DFT results

formula & symmetry & system & functional & remark & result & observed \\
\hline
Ag2HgSiSe4 & Pmn2_1, #31 & - & SevenNet-0 (machine-learned potential) & - & lowest zone-center optical phonon frequency (negative if imaginary) 21.02 cm^-1 & - \\
AuCu2GaS4 & P1, #1 & - & DFT-PBEsol & - & DOS near EF (about ±0.4 eV) 0.565 states/eV per atom; ΔE vs. I-42m order 1.657 meV atom⁻¹ & - \\
W2MoGe2Si4 & Fmm2 & +4.5% shear strain between [001] and [100] & BLYP & - & calculated band-gap energy 0.0 eV & - \\
ruthenium dioxide (RuO2) & C2/m, #12 & - & DFT-HSE06 & - & volume 11 Å³/atom & RuO2 (P42/mnm): volume = 10.46 Å³/atom (diffraction) \\
molybdenum digermanide (MoGe2) & P6_222, #180 & - & SCAN & doubtful: so small a gap may close between the k-points & calculated band-gap energy 0.0 eV & MoGe2 (phase not stated): band gap = 0 eV (metallic, no gap) \\
Sr3Li2Zn2Sb4 & P-3m1, #164 & - & DFT-HSE06 & - & calculated band-gap energy 0.0 eV & - \\
Al2PSb & I-42d & -0.8% uniaxial strain along [100] & MS1 & - & directionally averaged hole effective mass (harmonic mean) 0.383 m₀ & - \\
Pd2CuSn4 & R-3m & +3% biaxial strain in the (11-20) plane, other dimensions held & WC & - & calculated band-gap energy 0.0 eV & - \\
TiAgGa & P6_3/mmc, #194 & biaxially strained by +0.5% in the (0001) plane & optB88-vdW & - & DOS near EF (about ±0.2 eV) 0.928 states/eV per atom & - \\
C26H26Br2N2Te3 & P-1, #2 & - & PBEsol+D3(BJ) & doubtful & average electron effective mass 1.57 m₀ & - \\
Zn4AlGaO7 & P6_3/mmc, #194 & - & DFT-r2SCAN & - & a-axis length 3.165 Å; lattice parameter c 33.01 Å; density 5.454 g/cc; nearest-neighbor distance averaged over all atoms 1.946 Å & - \\
Sc4S & Cmce & - & DFT-r2SCAN & - & density 3.026 g/cc; nearest-neighbor distance averaged over all atoms 2.508 Å; a-axis length 6.891 Å; lattice constant b 12.19 Å; lattice parameter c 5.537 Å; average distance from the S site to its 6 nearest neighbors 2.506 Å & - \\
TiPt2Se5Te & Cm & - & optB88-vdW & doubtful: it includes the strain energy of another functional's geometry & formation energy per atom -0.5 eV atom⁻¹ & - \\
CdAuSb & P63mc & - & DFT-PBEsol & - & DOS near EF (about ±0.2 eV) 0.362 states/eV per atom & - \\
RuNiCu3Al5 & P4mm, #99 & - & BEEF-vdW & - & DOS near EF (about ±0.2 eV) 0.221 states/eV per atom & - \\
C22H12N2O2S & P-1, #2 & pressure: 0.5 GPa & DD-r²SCANH & - & calculated smallest valence-to-conduction band gap at the same k-point 2.367 eV & - \\
LaCoSi & P4/nmm, #129 & - & DFT-PBEsol & - & volume 19 Å³/atom & - \\
Cs2GeCl5Br & I4mm, #107 & - & DFT-r2SCAN & - & formation energy per atom -1.6 eV atom⁻¹ & - \\
CdMn3Se2Te2 & R3m, #160 & pressure: 1 GPa & DFT-HSE06 & not the ground state & volume 30 Å³/atom & - \\
NiZnCl6 & R-3, #148 & - & SevenNet-0 (machine-learned potential) & - & c44 7.70 GPa; Hill-averaged Poisson ratio 0.335; speed of sound (longitudinal, polycrystalline) 3.345 km s⁻¹; transverse acoustic velocity vT in polycrystalline form 1.668 km s⁻¹; Debye temperature (elastic) 200.3 K & - \\
MnFeCo3Ni3 & P4mm, #99 & - & DFT (LDA) & - & DOS near EF (about ±0.2 eV) 1.418 states/eV per atom; spin polarization near EF 17.05 %; largest atomic spin magnetic moment 2.546 μ_B & - \\
Ac2SeTeCl2 & P-3m1, #164 & - & DFT-HSE06 & - & calculated band-gap energy 1.7 eV & - \\
ordered Si0.5Sn0.5 & I-4, #82 & biaxially strained by +1.6% in the (001) plane & DFT-HSE06 & - & strain component in the direction normal to (001) -1.290 % & - \\
C10H10Cl2ZnN6O2 & P-1, #2 & in the unit cell of C10H10Cl2HgN6O2 & M11 & - & calculated band-gap energy 8.8 eV & - \\
LiYbTe2 & R-3m, #166 & - & BEEF-vdW & - & Debye temperature (elastic) 196.4 K & - \\
ordered Cu2Zn0.5Cd0.5SiS2Se2 & P1, #1 & +1% axial strain along [010] at fixed cross-section & DFT-r2SCAN & - & nearest-neighbor distance averaged over all atoms 2.265 Å; minimum first-shell distance around S 2.142 Å; maximum first-shell bond length around sulfur 2.549 Å & - \\
titanium orthosilicate (TiSiO4) & I4_1/a, #88 & uniaxial strain ∥ [110]: +3% & DFT-PBEsol & doubtful & directionally averaged hole effective mass (harmonic mean) 1.327 m₀ & - \\
bismuth niobate (BiNbO4) & Cmc2_1, #36 & +2% axial strain along [100] at fixed cross-section & DFT-HSE06 & - & nearest-neighbor distance averaged over all atoms 1.999 Å; minimum first-shell distance around Bi 2.207 Å; maximum first-shell bond length around bismuth 2.759 Å & - \\
Sc2Au2Zn3 & C2/m & - & DFT-r2SCAN & - & volume 18 Å³/atom & - \\
Ta2MoAl7Co & Cm, #8 & - & DFT-PBEsol & - & bulk modulus B0 149 GPa & - \\
BaMnNiAs2 & I-4m2, #119 & ↑↑↓ spin order & DFT-PBEsol & doubtful & energy relative to the ferromagnetically initialized state 17.77 meV per Mn atom & - \\
copper indium telluride (CuInTe2) & Pmn2_1, #31 & biaxially strained by -1.5% in the (001) plane & PET-OMAD-S (machine-learned potential) & - & volume 29 Å³/atom & unstrained CuInTe2 (I-42d): volume = 29.33 Å³/atom (diffraction) \\